GFN1-xTB (tight binding) gives In$_6$NP$_5$ in #156 a volume of 25 Å3/atom.

LAK predicts that the Nb-W compound NbW in #38 (remark: doubtful) has a DOS within ~0.2 eV of E$_F$ of 0.696 states/eV per atom.

PBEsol gives magnesium yttrium silicide (Mg$_2$YSi$_2$) in #123 (+1.6% (001) biaxial strain, out-of-plane dimension fixed) a DOS within ~0.2 eV of E$_F$ of 0.353 states/eV per atom, a strain-induced change in total energy of 5.343 meV/atom and a direction-averaged in-plane stress σ$_{ip}$ (positive for tension) of 2.602 GPa.

r2SCAN predicts that the Pt-Cd-Ga compound Pt$_2$CdGa in #123 has an E$_{form}$ of -0.5 eV/atom.

PBEsol+DMFT gives rhodium gold germanide (Rh$_2$AuGe) in #123 a largest long-lived d-shell local moment in the paramagnetic state of 0.080 μB, a maximum short-time (τ = 0) d-shell moment of 1.199 μB and a quasiparticle mass enhancement of 1.151.

PBEsol predicts that strontium magnesium oxide (SrMg$_7$O$_8$) in #156 (remark: without LO-TO splitting) has a highest optical phonon frequency at Γ of 582 cm-1.

rVV10 predicts that Ga$_6$Se$_5$S in #156 (uniaxially strained by +1.6% along [1$\bar{1}$00]) has a lowest zone-centre optic mode frequency (negative when imaginary) of 15.96 cm-1.

PET-OMAD-S+D3(BJ) (machine-learned potential) gives XeF2 in I4/mmm (at 4 GPa) a lowest zone-centre optic mode frequency (negative when imaginary) of 169.9 cm-1.

HSE06 predicts that iridium nickel silicide (Ir$_3$NiSi$_2$) in #115 has an elastic stiffness coefficient c$_{33}$ of 471.2 GPa, an elastic stiffness coefficient c$_{44}$ of 56.31 GPa, an isotropic Poisson ratio (VRH) of 0.361, a longitudinal wave velocity of the polycrystalline aggregate of 5.116 km s⁻¹, a polycrystalline shear wave velocity of 2.387 km s⁻¹ and an elastic-constant Debye temperature T$_D$ of 331.6 K.

LDA gives CuInSn in P4/nmm a DOS within ~0.2 eV of E$_F$ of 0.383 states/eV per atom.

BEEF-vdW predicts that V3CN2 in Immm has a DOS within ~0.2 eV of E$_F$ of 0.766 states/eV per atom.

SevenNet-0 (machine-learned potential) gives magnesium ruthenium rhodium silicide (MgRuRhSi) in #216 (remark: without LO-TO splitting) a highest optical phonon frequency at Γ of 344 cm-1.

PBEsol gives copper zinc aluminum telluride (CuZn$_2$AlTe$_4$) in #121 a B$_0$ of 54 GPa.

rSCAN predicts that Na2MgZrSe4 in P2/m (remark: doubtful: it includes the strain energy of another functional's geometry) has an E$_{form}$ of -1.5 eV/atom.

Stillinger-Weber (force field) gives HgZnTe2 in P-4m2 a lowest zone-centre optic mode frequency (negative when imaginary) of 39.40 cm-1.

PBEsol gives BaMgIn2Ge in Imm2 a lowest zone-centre optic mode frequency (negative when imaginary) of 15.61 cm-1, an electron-phonon coupling parameter of 0.629 and an electron mean free path λ (300 K) of 3.643 nm.

rVV10 predicts that Sn$_2$SiS$_3$Se$_3$ in #156 has a lowest zone-centre optic mode frequency (negative when imaginary) of 20.25 cm-1.

PBEsol gives CuAlO2 in Pna21 an average electron effective mass of 0.64 m₀.

optB88-vdW gives palladium germanide (Pd$_5$Ge) in #12 a DOS within ~0.2 eV of E$_F$ of 0.610 states/eV per atom.

PET-OMat-S (machine-learned potential) gives Mo4Cu in I4/m (remark: without LO-TO splitting) a highest optical phonon frequency at Γ of 222 cm-1.

LAK gives the La-Al compound La$_7$Al in #225 a DOS within ~0.2 eV of E$_F$ of 1.308 states/eV per atom.

PBEsol+DMFT gives the Pd-In-Hf compound Pd$_2$InHf in #123 (in the Pd$_2$InAl lattice) a largest long-lived d-shell local moment in the paramagnetic state of 0.017 μB, a maximum short-time (τ = 0) d-shell moment of 0.761 μB and a quasiparticle mass enhancement of 1.010.

PBEsol predicts that potassium silver chloride (K$_3$AgCl$_4$) in #65 has a volume of 27 Å3/atom.

rVV10 gives Hg2TeSe in Pmn21 a highest Gamma-point phonon wavenumber of the calculated cell of 157.5 cm-1 and an energy of mixing ΔE$_{mix}$ (reference states: HgSe and HgTe, both in space group Pnma) of 8.188 meV/atom.

MACE-MPA-0 (machine-learned potential) predicts that ZrTiBSe in #187 has an elastic stiffness coefficient c$_{44}$ of 102.8 GPa, an isotropic Poisson ratio (VRH) of 0.252, a longitudinal wave velocity of the polycrystalline aggregate of 6.654 km s⁻¹, a polycrystalline shear wave velocity of 3.832 km s⁻¹ and an elastic-constant Debye temperature T$_D$ of 501.0 K.

HSE06 gives LiFeF6 in R-3 (on the lattice of LiOsF6) a magnetic moment of 0.4 Bohr magnetons per atom.

HSE06 predicts that tantalum diarsenide (TaAs$_2$) in #181 has a DOS within ~0.2 eV of E$_F$ of 0.440 states/eV per atom, an isotropic shear modulus μ (Hill approximation) of 53.22 GPa, a Young's modulus (Voigt–Reuss–Hill average) of 143.9 GPa, an elastic stiffness coefficient c$_{11}$ of 293.7 GPa, an elastic stiffness coefficient c$_{12}$ of 71.03 GPa and an elastic stiffness coefficient c$_{13}$ of 138.2 GPa.

HSE06 gives Pb$_2$HfOS$_3$ in #71 a volume of 22 Å3/atom.

PET-MAD-S 1.6+D3(BJ) (machine-learned potential) predicts that BeZnPb2N4 in I-4 has an elastic stiffness coefficient c$_{44}$ of 96.78 GPa, an isotropic Poisson ratio (VRH) of 0.289, a longitudinal wave velocity of the polycrystalline aggregate of 5.136 km s⁻¹, a polycrystalline shear wave velocity of 2.796 km s⁻¹ and an elastic-constant Debye temperature T$_D$ of 393.8 K.

PBEsol+DMFT predicts that the Ta-W-Mo compound TaW$_2$Mo in #44 has a largest long-lived d-shell local moment in the paramagnetic state of 0.082 μB, a maximum short-time (τ = 0) d-shell moment of 1.720 μB and a quasiparticle mass enhancement of 1.023.

HSE06 predicts that the Ti-Co compound Ti$_2$Co in #139 has a volume of 15 Å3/atom. In the lab, Ti2Co (Fd-3m) shows a volume of 12.70 Å³/atom (diffraction).

N12 predicts that Cu2CoIrS4 in Pm (remark: doubtful) has an average electron effective mass of 0.49 m₀.